First-principles data

MgCa$_7$ [Fm$\bar{3}$m, no. 225] by r2SCAN -> plasma frequency 4.04 eV, RMS Fermi velocity 4.53 ×10⁵ m/s, ρλ 14.5 ×10⁻¹⁶ Ω m²
Al$_5$S$_8$ [F$\bar{4}$3m, no. 216] by r2SCAN -> plasma frequency 1.49 eV, RMS Fermi velocity 2.11 ×10⁵ m/s, ρλ 51.3 ×10⁻¹⁶ Ω m², charge-current spin polarization P$_j$ -97 %
Pd12Ag6Se [R-3] by r2SCAN -> plasma frequency 2.28 eV, RMS Fermi velocity 1.89 ×10⁵ m/s, ρλ 22.0 ×10⁻¹⁶ Ω m², smallest principal plasma frequency 2.14 eV, largest intraband plasma frequency 2.54 eV, ρ$_{0λ}$ along the best axis 18.7 ×10⁻¹⁶ Ω m²
Mo$_3$Nb$_4$Ti [Pmmm, no. 47] by r2SCAN -> plasma frequency 5.94 eV, RMS Fermi velocity 4.93 ×10⁵ m/s, ρλ 7.61 ×10⁻¹⁶ Ω m², smallest principal plasma frequency 4.85 eV, largest intraband plasma frequency 6.98 eV, ρ$_{0λ}$ along the best axis 5.42 ×10⁻¹⁶ Ω m²
GaInPd$_{14}$ [P4/mmm, no. 123] by r2SCAN -> plasma frequency 4.58 eV, RMS Fermi velocity 3.45 ×10⁵ m/s, ρλ 9.67 ×10⁻¹⁶ Ω m², smallest principal plasma frequency 4.30 eV, largest intraband plasma frequency 4.72 eV, ρ$_{0λ}$ along the best axis 9.28 ×10⁻¹⁶ Ω m²
cubic rhenium(VI) oxide by r2SCAN -> plasma frequency 5.86 eV, RMS Fermi velocity 9.06 ×10⁵ m/s, ρλ 13.0 ×10⁻¹⁶ Ω m²; vs expt.: plasma energy 5.5 eV (by Drude analysis of optical data, on a bulk sample)
Ni$_3$Te$_2$ [C2/m, no. 12] by r2SCAN+rVV10 -> plasma frequency 4.66 eV, RMS Fermi velocity 4.50 ×10⁵ m/s, ρλ 10.5 ×10⁻¹⁶ Ω m², smallest principal plasma frequency 3.43 eV, largest intraband plasma frequency 5.19 eV, ρ$_{0λ}$ along the best axis 8.61 ×10⁻¹⁶ Ω m²
PtPd$_6$Ca$_3$B$_2$ [R$\bar{3}$m, no. 166] by r2SCAN -> plasma frequency 2.69 eV, RMS Fermi velocity 4.92 ×10⁵ m/s, ρλ 36.2 ×10⁻¹⁶ Ω m², smallest principal plasma frequency 2.20 eV, largest intraband plasma frequency 3.48 eV, ρ$_{0λ}$ along the best axis 24.0 ×10⁻¹⁶ Ω m²
Co$_2$Mg$_2$Sc$_7$ [Imm2, no. 44] by r2SCAN -> plasma frequency 1.93 eV, RMS Fermi velocity 2.03 ×10⁵ m/s, ρλ 29.0 ×10⁻¹⁶ Ω m², smallest principal plasma frequency 1.44 eV, largest intraband plasma frequency 2.61 eV, ρ$_{0λ}$ along the best axis 16.3 ×10⁻¹⁶ Ω m²
Nb2AuC [R-3m] by r2SCAN -> plasma frequency 4.95 eV, RMS Fermi velocity 5.19 ×10⁵ m/s, ρλ 11.2 ×10⁻¹⁶ Ω m², smallest principal plasma frequency 4.18 eV, largest intraband plasma frequency 5.29 eV, ρ$_{0λ}$ along the best axis 9.46 ×10⁻¹⁶ Ω m²
Al$_3$Au$_4$CuY$_2$ [P$\bar{4}$m2, no. 115] by r2SCAN -> plasma frequency 4.75 eV, RMS Fermi velocity 5.50 ×10⁵ m/s, ρλ 12.8 ×10⁻¹⁶ Ω m², smallest principal plasma frequency 3.31 eV, largest intraband plasma frequency 5.33 eV, ρ$_{0λ}$ along the best axis 10.2 ×10⁻¹⁶ Ω m²
Ca2MgRh5Si2 [P4/mbm] by r2SCAN -> plasma frequency 3.48 eV, RMS Fermi velocity 4.39 ×10⁵ m/s, ρλ 18.9 ×10⁻¹⁶ Ω m², smallest principal plasma frequency 2.85 eV, largest intraband plasma frequency 4.48 eV, ρ$_{0λ}$ along the best axis 11.0 ×10⁻¹⁶ Ω m²
Y2Mg17 [R-3m] by r2SCAN -> plasma frequency 3.33 eV, RMS Fermi velocity 5.26 ×10⁵ m/s, ρλ 24.9 ×10⁻¹⁶ Ω m², smallest principal plasma frequency 3.20 eV, largest intraband plasma frequency 3.58 eV, ρ$_{0λ}$ along the best axis 21.8 ×10⁻¹⁶ Ω m²
Sn$_7$Ni$_2$Y$_3$ [Cmmm, no. 65] by r2SCAN -> plasma frequency 3.48 eV, RMS Fermi velocity 6.17 ×10⁵ m/s, ρλ 26.6 ×10⁻¹⁶ Ω m², smallest principal plasma frequency 2.72 eV, largest intraband plasma frequency 4.09 eV, ρ$_{0λ}$ along the best axis 19.6 ×10⁻¹⁶ Ω m²
Ga$_2$Ni$_6$Zr$_3$ [Im$\bar{3}$m, no. 229] by r2SCAN -> plasma frequency 2.48 eV, RMS Fermi velocity 1.93 ×10⁵ m/s, ρλ 17.1 ×10⁻¹⁶ Ω m²
Rh$_3$Nb [Pm$\bar{3}$m, no. 221] by r2SCAN -> plasma frequency 5.84 eV, RMS Fermi velocity 6.15 ×10⁵ m/s, ρλ 9.43 ×10⁻¹⁶ Ω m²
TiCoAl2 [P4/mmm] by r2SCAN -> plasma frequency 3.34 eV, RMS Fermi velocity 3.80 ×10⁵ m/s, ρλ 17.9 ×10⁻¹⁶ Ω m², smallest principal plasma frequency 3.21 eV, largest intraband plasma frequency 3.40 eV, ρ$_{0λ}$ along the best axis 16.8 ×10⁻¹⁶ Ω m²
D0c AlPt$_3$ by r2SCAN -> plasma frequency 4.38 eV, RMS Fermi velocity 4.76 ×10⁵ m/s, ρλ 12.8 ×10⁻¹⁶ Ω m², smallest principal plasma frequency 3.98 eV, largest intraband plasma frequency 4.56 eV, ρ$_{0λ}$ along the best axis 11.8 ×10⁻¹⁶ Ω m²
Ni$_{15}$Mg$_2$Sr$_2$ [R$\bar{3}$m, no. 166] by r2SCAN -> plasma frequency 3.03 eV, RMS Fermi velocity 2.15 ×10⁵ m/s, ρλ 16.5 ×10⁻¹⁶ Ω m², smallest principal plasma frequency 3.01 eV, largest intraband plasma frequency 3.07 eV, ρ$_{0λ}$ along the best axis 15.4 ×10⁻¹⁶ Ω m²
In$_4$Rh$_5$Nb [P4/mmm, no. 123] by r2SCAN -> plasma frequency 4.51 eV, RMS Fermi velocity 4.90 ×10⁵ m/s, ρλ 13.9 ×10⁻¹⁶ Ω m², smallest principal plasma frequency 4.24 eV, largest intraband plasma frequency 4.99 eV, ρ$_{0λ}$ along the best axis 13.0 ×10⁻¹⁶ Ω m²
Ga$_4$InCu$_3$Ca$_2$ [P$\bar{4}$m2, no. 115] by r2SCAN -> plasma frequency 5.87 eV, RMS Fermi velocity 8.09 ×10⁵ m/s, ρλ 11.8 ×10⁻¹⁶ Ω m², smallest principal plasma frequency 5.10 eV, largest intraband plasma frequency 6.22 eV, ρ$_{0λ}$ along the best axis 10.2 ×10⁻¹⁶ Ω m²
BiSnAu$_6$ [Pmm2, no. 25] by r2SCAN -> plasma frequency 5.17 eV, RMS Fermi velocity 7.90 ×10⁵ m/s, ρλ 15.7 ×10⁻¹⁶ Ω m², smallest principal plasma frequency 4.58 eV, largest intraband plasma frequency 5.79 eV, ρ$_{0λ}$ along the best axis 13.4 ×10⁻¹⁶ Ω m²
InMgSr$_2$ [Fm$\bar{3}$m, no. 225] by r2SCAN -> plasma frequency 4.22 eV, RMS Fermi velocity 6.07 ×10⁵ m/s, ρλ 17.5 ×10⁻¹⁶ Ω m²
YPd4In3 [P4/mmm] by r2SCAN -> plasma frequency 5.98 eV, RMS Fermi velocity 7.90 ×10⁵ m/s, ρλ 11.1 ×10⁻¹⁶ Ω m², smallest principal plasma frequency 5.90 eV, largest intraband plasma frequency 6.02 eV, ρ$_{0λ}$ along the best axis 11.0 ×10⁻¹⁶ Ω m²
SnGa$_3$Ni$_4$Y$_2$ [P$\bar{4}$m2, no. 115] by r2SCAN -> plasma frequency 4.54 eV, RMS Fermi velocity 4.81 ×10⁵ m/s, ρλ 12.1 ×10⁻¹⁶ Ω m², smallest principal plasma frequency 3.70 eV, largest intraband plasma frequency 4.91 eV, ρ$_{0λ}$ along the best axis 10.1 ×10⁻¹⁶ Ω m²
Fe$_5$SrBa$_4$O$_{15}$ [P4/mmm, no. 123] by r2SCAN+U -> plasma frequency 2.84 eV, RMS Fermi velocity 5.14 ×10⁵ m/s, ρλ 34.6 ×10⁻¹⁶ Ω m², smallest principal plasma frequency 2.05 eV, largest intraband plasma frequency 3.16 eV, ρ$_{0λ}$ along the best axis 28.9 ×10⁻¹⁶ Ω m²
Ca6AuBi5 [Cmmm] by r2SCAN+rVV10 -> plasma frequency 4.77 eV, RMS Fermi velocity 7.98 ×10⁵ m/s, ρλ 18.6 ×10⁻¹⁶ Ω m², smallest principal plasma frequency 4.16 eV, largest intraband plasma frequency 5.64 eV, ρ$_{0λ}$ along the best axis 15.2 ×10⁻¹⁶ Ω m²
Al$_2$NiLa$_6$ [P$\bar{6}$2m, no. 189] by r2SCAN -> plasma frequency 2.30 eV, RMS Fermi velocity 2.68 ×10⁵ m/s, ρλ 26.5 ×10⁻¹⁶ Ω m², smallest principal plasma frequency 1.85 eV, largest intraband plasma frequency 3.01 eV, ρ$_{0λ}$ along the best axis 16.5 ×10⁻¹⁶ Ω m²
Y$_4$SbTe$_3$ [Pm$\bar{3}$m, no. 221] by r2SCAN+rVV10 -> plasma frequency 4.98 eV, RMS Fermi velocity 7.60 ×10⁵ m/s, ρλ 15.6 ×10⁻¹⁶ Ω m²
Cu$_8$PdSc$_3$ [P3m1, no. 156] by r2SCAN -> plasma frequency 3.14 eV, RMS Fermi velocity 2.91 ×10⁵ m/s, ρλ 16.3 ×10⁻¹⁶ Ω m², smallest principal plasma frequency 2.68 eV, largest intraband plasma frequency 3.35 eV, ρ$_{0λ}$ along the best axis 13.9 ×10⁻¹⁶ Ω m²
Al$_2$Au$_3$Pd$_2$ [C2/m, no. 12] by r2SCAN -> plasma frequency 6.82 eV, RMS Fermi velocity 10.4 ×10⁵ m/s, ρλ 11.2 ×10⁻¹⁶ Ω m², smallest principal plasma frequency 6.19 eV, largest intraband plasma frequency 7.81 eV, ρ$_{0λ}$ along the best axis 8.66 ×10⁻¹⁶ Ω m²
GaCo$_2$Ca [R$\bar{3}$m, no. 166] by r2SCAN -> plasma frequency 4.68 eV, RMS Fermi velocity 6.72 ×10⁵ m/s, ρλ 16.7 ×10⁻¹⁶ Ω m², smallest principal plasma frequency 0.99 eV, largest intraband plasma frequency 5.68 eV, ρ$_{0λ}$ along the best axis 11.4 ×10⁻¹⁶ Ω m²